formula & space group & system & experimental value & functional & remark & result \\
\hline
In$_2$Er$_5$Sb$_2$ & Cmce & - & - & r2SCAN+rVV10 & 4f moments left out; the magnetic order is undecided & largest atomic moment 0.08 μB; magnetisation 0.04 T; size of the spin polarisation at Fermi level 46 %; lead of parallel spins over the best other order 2 meV per magnetic atom \\
BaZn2Si2O7 & Cmcm & (110) surface & - & band alignment (HSE06, as a correction to r2SCAN) & about 0.5 eV less on a face of like energy & limiting barrier from InP by HSE06 at the most stable face 1.54 eV \\
Cr$_4$GaSe$_8$ & F-43m & - & - & HSE & - & calculated band gap 0.0 eV \\
Ni$_3$CoSi$_8$ & Pm-3m & Cd in dilute solid solution & - & r²SCAN & - & heat of solution of Cd 1.07 eV; heat of solution of Cd at saturation 1.07 eV; change of volume by one atom of Cd 8.9 Å³ \\
TaHfN$_3$ & Pnma & - & - & r²SCAN & - & density 12.62 g/cm³; energy above competing phases 68 meV/atom; cohesive energy 7.22 eV/atom \\
AuPd$_2$Te$_6$(0001) slab & P-31m & - & - & r2SCAN+rVV10 & - & work function 5.0 eV \\
Sn$_3$AuSr(213) slab & I4mm & - & - & r²SCAN & - & surface energy 0.5 J/m2 \\
Zr$_7$N$_8$ & P-1 & - & - & r2SCAN+rVV10 & - & energy of formation -2.0 eV/atom \\
Al$_7$InAg$_{16}$B$_8$O$_{32}$ & I-4 & - & - & HSE & - & calculated band gap with spin-orbit coupling 1.92 eV; density 6.15 g/cm³; energy above competing phases 83 meV/atom \\
MgPrGe & P4/nmm & - & - & r²SCAN & - & energy of formation -0.7 eV/atom \\
OsNi$_{31}$Mo$_{16}$ & Fmm2 & - & - & r²SCAN & - & net moment 0.0 μB/atom \\
ordered Mg$_{0.2}$Zn$_{0.8}$O(11-20) slab & P3m1 & - & - & r²SCAN & - & surface energy 1.2 J/m2 \\
FeCuAl & P4/nmm & compare: mixture & - & LDA against the same mixture relaxed again & - & energy in LDA above the mixture of its competing phases 5 meV per atom \\
Zr8O2N & P-3m1 & (20-21) surface & - & r²SCAN & - & surface energy 1.5 J/m2 \\
wurtzite beryllium selenide & P6$_3$mc & - & BeSe (F-43m): electronic permittivity 6.1 & r²SCAN & - & electronic permittivity by r2SCAN 5.57 \\
Ni$_2$Mg & Fd-3m & - & - & r2SCAN+rVV10 & - & largest atomic moment 0.33 μB; magnetisation 0.18 T; size of the spin polarisation at Fermi level 32 %; lead of parallel spins over the best other order 5 meV per magnetic atom \\
Nb$_{54}$O & P4/mmm & spin-restricted & - & r²SCAN & - & density 8.52 g/cm³; cohesive energy 6.44 eV/atom; states at Fermi level 1.322 per eV per atom \\
Pd$_7$Fe & I4/mmm & - & - & r²SCAN & - & mean energy of a set of vacancies 1.25 eV \\
GaPtBa$_2$ & R3m & - & - & r2SCAN+rVV10 & - & shear modulus 5 GPa; Young's modulus 14 GPa \\
TiCa$_4$N$_4$ & P-1 & - & - & the study of doping limits (r2SCAN, against HSE06's band edges) & - & n-type doping limit below the conduction-band bottom -0.75 eV; p-type doping limit above the valence-band top 0.48 eV; lower doping limit -0.75 eV \\
Mg3CdS4 & Pmn21 & (010) surface & - & r²SCAN & - & ionization energy 6.7 eV \\
BiLiTe$_2$ & R-3m & V$_{\mathrm{Te}}^{×}$ & - & r2SCAN+rVV10 & - & change of the net moment by a vacancy 0.00 μB \\
GaAg$_2$BS$_4$ & I-4 & - & - & r²SCAN & - & volume 19 Å³/atom \\
PbMoTi$_2$ & P4/mmm & - & - & DFT-LDA & - & volume 17 Å³/atom \\